* lithium formate monohydrate (LiCH3O3), at 4 GPa: r2SCAN+D3(BJ) b-axis lattice constant 5.678 Å, unit-cell parameter c 4.671 Å, D_calc 1.805 g/cc, average nearest-neighbor distance 1.191 Å, minimum distance from O to its nearest neighbors 0.985 Å, longest O–X distance (X = first-shell neighbor) 1.258 Å; vs lab value: LiCH3O3 (Pna21): a = 9.986, b = 6.488, c = 4.852 Å (single crystal, 290 K, single-crystal X-ray diffraction, on the paper's own axes)
* Li2BiAsF12 (space group #2): GGA-PBE b-axis lattice constant 5.495 Å, D_calc 3.935 g/cc, average nearest-neighbor distance 1.915 Å
* Pb3SnTi2O9 (lead tin titanium oxide) (space group #8), uniaxial strain ∥ [010]: +0.5%: DFT-LDA b-axis lattice constant 5.582 Å
* CuSn4 (space group Ccce), +3% biaxial strain in the (010) plane: GGA-PBEsol (remark: doubtful: the k-mesh, or the interpolation on it, may be too coarse) b-axis lattice constant 11.35 Å, D_calc 7.523 g/cc, average nearest-neighbor distance 2.764 Å, minimum distance from Cu to its nearest neighbors 2.764 Å, longest Cu–X distance (X = first-shell neighbor) 2.819 Å, strain perpendicular to the (010) plane -4.000 %
* TaNbO5 (tantalum niobium oxide) (space group #6), uniaxial strain ∥ [001]: +1%: DFT-LDA (remark: doubtful) b-axis lattice constant 3.804 Å, average nearest-neighbor distance 1.893 Å, minimum distance from O to its nearest neighbors 1.838 Å
* Sb2I2F11 (space group C2): r2SCAN+D3(BJ) b-axis lattice constant 8.479 Å, D_calc 4.545 g/cc, average nearest-neighbor distance 1.988 Å, conventional-cell β 108.8 degrees; vs lab value: a = 13.283, b = 8.314, c = 5.571 Å (single crystal, single-crystal X-ray diffraction, on the paper's own axes); Sb2I2F11 (phase not stated): density = 3.92 g/cm³ (X-ray density, single crystal X-ray diffraction)
* Li2CoCl4 (space group Cmmm): GGA-PBEsol (remark: doubtful) b-axis lattice constant 10.04 Å, unit-cell parameter c 3.561 Å, minimum distance from Li to its nearest neighbors 2.515 Å, longest Li–X distance (X = first-shell neighbor) 2.526 Å; vs lab value: a = 7.139, b = 10.19, c = 3.594 Å (low temperature orthorhombic, 3.5 K, neutron powder diffraction, on the paper's own axes)
* ordered GeS0.5Te0.5 (space group #8), +1% equibiaxial strain in (001): r²SCAN b-axis lattice constant 4.042 Å, unit-cell parameter c 13.21 Å, D_calc 5.053 g/cc, average nearest-neighbor distance 2.579 Å, minimum distance from Te to its nearest neighbors 2.782 Å, longest Te–X distance (X = first-shell neighbor) 3.365 Å
* gallium(III) antimonide (space group #59): GGA-PBE (remark: doubtful) b-axis lattice constant 5.706 Å
* NaCuH2O2 (space group C2): GGA-PBEsol (remark: doubtful) b-axis lattice constant 5.783 Å
* GeBi2S2Te2 (space group #8), at 4 GPa: r²SCAN b-axis lattice constant 5.788 Å, unit-cell parameter c 11.73 Å, D_calc 6.871 g/cc, average nearest-neighbor distance 2.635 Å
* AuBr, sheet: GGA-PBE (remark: doubtful) b-axis lattice constant 6.254 Å, average nearest-neighbor distance 2.503 Å
* CdCuO2 (cadmium copper oxide) (space group #11): GGA-PBEsol (remark: doubtful) b-axis lattice constant 3.976 Å, unit-cell parameter c 7.094 Å
* ordered In0.5Ga0.5Se0.5Te0.5 (space group #69), uniaxial strain ∥ [100]: +1.2%: GGA-PBE (remark: doubtful) b-axis lattice constant 11.71 Å
* barium metatitanate (space group #6): GGA-PBEsol b-axis lattice constant 3.967 Å, D_calc 6.044 g/cc, conventional-cell β 90.02 degrees; vs lab value: BaTiO3 (perovskite, P4mm): density = 6 g/cm³ (approximate)
* VSeO4 (space group #14), ferromagnetically ordered: r²SCAN b-axis lattice constant 9.805 Å, unit-cell parameter c 8.051 Å, D_calc 4.157 g/cc, conventional-cell β 98.70 degrees; vs lab value: VSeO4 (P21/c): a = 4.017, b = 9.788, c = 8.001 Å (on the paper's own axes)
* RbTlBi2O4 (rubidium thallium bismuth oxide) (space group #5): GGA-PBE (remark: doubtful) b-axis lattice constant 10.11 Å, unit-cell parameter c 5.905 Å, longest O–X distance (X = first-shell neighbor) 2.312 Å
* Sr2Ru2N3F3 (space group Fmm2): GGA-PBE (remark: doubtful) b-axis lattice constant 13.25 Å, average nearest-neighbor distance 2.101 Å
* KCuO2 (space group Cmcm): GGA-PBEsol b-axis lattice constant 11.47 Å, unit-cell parameter c 5.416 Å, D_calc 3.226 g/cc, average nearest-neighbor distance 2.030 Å; vs lab value: a = 4.375, b = 11.699, c = 5.417 Å (diffraction, on the paper's own axes)
* CdSn5O6 (cadmium tin oxide), two-dimensional (2D) nanosheet: GGA-PBEsol (remark: doubtful) b-axis lattice constant 10.56 Å
* PtPdSe4 (platinum palladium selenide) (space group #14), uniaxial strain ∥ [010]: +3%: rev-vdW-DF2 (remark: doubtful) b-axis lattice constant 8.025 Å
* PtMnO4 (space group Cmmm): GGA-PBE (remark: doubtful) b-axis lattice constant 6.376 Å
* Ba2LaCu2BiO7 (space group #25): GGA-PBEsol (remark: doubtful) b-axis lattice constant 12.80 Å
* CoNiGeSi (space group Pmm2): GGA-PBE b-axis lattice constant 3.248 Å, unit-cell parameter c 4.823 Å, D_calc 7.373 g/cc, average nearest-neighbor distance 2.371 Å
* AuHO2, two-dimensional (2D) nanosheet: GGA-PBE b-axis lattice constant 4.569 Å, thickness between the outermost atoms 1.117 Å
* Sc2Te3 (space group C2/c), +1% biaxial strain in the (001) plane: GGA-PBEsol b-axis lattice constant 7.356 Å, unit-cell parameter c 7.423 Å, D_calc 6.194 g/cc, average nearest-neighbor distance 2.901 Å, minimum distance from Sc to its nearest neighbors 2.894 Å, longest Sc–X distance (X = first-shell neighbor) 3.029 Å; vs lab value: unstrained Sc2Te3 (hexagonal): density = 5.29 g/cm³ (298 K)
* TlGaTi2S6 (space group Pmm2), -1.6% biaxial strain in the (001) plane: GGA-PBEsol (remark: doubtful) b-axis lattice constant 9.266 Å, unit-cell parameter c 5.386 Å, D_calc 3.974 g/cc, average nearest-neighbor distance 2.319 Å, minimum distance from Ti to its nearest neighbors 2.119 Å, longest Ti–X distance (X = first-shell neighbor) 2.571 Å
* GeS, sheet: GGA-PBE (remark: doubtful) b-axis lattice constant 4.521 Å
* bismite (bismuth sesquioxide): r²SCAN (remark: doubtful) b-axis lattice constant 8.179 Å; vs lab value: a = 5.849, b = 8.166, c = 7.51 Å (monoclinic alpha, P21/c setting, on the paper's own axes)
* InCu7O4 (indium copper oxide) (space group #10): GGA-PBEsol (remark: doubtful) b-axis lattice constant 5.762 Å, unit-cell parameter c 6.830 Å
* AgCu5Sn2 intermetallic (space group #25), -1.6% equibiaxial strain in (001): r²SCAN (remark: doubtful: the k-mesh, or the interpolation on it, may be too coarse) b-axis lattice constant 5.697 Å, unit-cell parameter c 4.871 Å, minimum distance from Cu to its nearest neighbors 2.601 Å, longest Cu–X distance (X = first-shell neighbor) 3.096 Å
* InNa3Se2 (indium sodium selenide) (space group #47), at 1 GPa: r²SCAN (remark: doubtful: the k-mesh, or the interpolation on it, may be too coarse) b-axis lattice constant 5.346 Å, D_calc 3.169 g/cc, average nearest-neighbor distance 2.732 Å, minimum distance from Se to its nearest neighbors 2.673 Å, ΔV/V -5.191 %